Calculated properties

| formula | space group | case | experiment | functional | remark | result |
|---|---|---|---|---|---|---|
| Hg2O | C2/c | - | - | rev-vdW-DF2 | - | V/N 19.7 Å³/atom |
| TiPd3 | I4/mmm, no. 139 | - | TiPd3 (P63/mmc): formation enthalpy = -260 kJ/mol | DFT-r2SCAN | - | heat of formation -0.61 eV atom⁻¹ |
| AuSbI4 | C2/m, no. 12 | - | - | DFT-r2SCAN | - | V/N 41.7 Å³/atom |
| Cu2CoRhO4 | C2/m | - | - | DFT-HSE06 | - | calculated direct band gap 2.42 eV |
| cinnabar HgTe | - | temperature: 300, carriers: electrons, doping: 19 | - | DFT-r2SCAN | - | electron mobility μe at 300 K along the second-highest-mobility axis (AMSET) 64 cm² V⁻¹ s⁻¹; polar optical phonon (POP) fraction of intrinsic electron scattering at 300 K 97 %; AMSET carrier mobility at an n-type doping level of 10¹⁹ cm⁻³ and T = 300 K 243 cm² V⁻¹ s⁻¹; σ (AMSET, ne = 10¹⁹ cm⁻³, T = 300 K) 389 S/cm; electron DP constant 0.8 eV; high-frequency dielectric constant used as input to AMSET 14.6 |
| NaAlSiS4 | I-4, no. 82 | - | - | DFT-r2SCAN | - | bulk elastic modulus 30 GPa |
| Rb2PdI2Br4 | I4/mmm, no. 139 | - | - | r²SCAN+rVV10 | without LO-TO splitting | top zone-centre optical mode 257 cm^-1 |
| Zr2SbP | P63/mmc | - | - | DFT-r2SCAN | - | r2SCAN plasma frequency 2.51 eV; r2SCAN resistivity of a square wire of width 8 nm at 300 K 65.7 μΩ cm; r2SCAN electron-phonon resistivity at 77 K in the Ziman approximation 3.96 μΩ cm; temperature coefficient of the phonon-limited resistivity at 300 K in r2SCAN 0.38 % per K; τ_Drude (300 K, r2SCAN) 25.7 fs; ratio of the resistivity along the least conductive direction to that along the most conductive 1.10 |
| Ac2NbO4N | Pnma | - | - | r²SCAN+rVV10 | - | heat of formation -3.11 eV atom⁻¹ |
| KScCr2O8 | C2/m, no. 12 | - | - | DFT-r2SCAN | without LO-TO splitting | top zone-centre optical mode 1038 cm^-1 |
| SnBrF | Cmcm, no. 63 | - | - | optB86b-vdW | - | V/N 25.2 Å³/atom |
| infinite-layer LaNiO2 | - | - | - | DFT-r2SCAN | - | maximum local magnetic moment 0.97 μ_B; spontaneous magnetization 0.00 T; spin polarization ratio at the Fermi energy (absolute value) 0.0 %; E(lowest non-FM order) − E(FM) -76 meV per magnetic atom |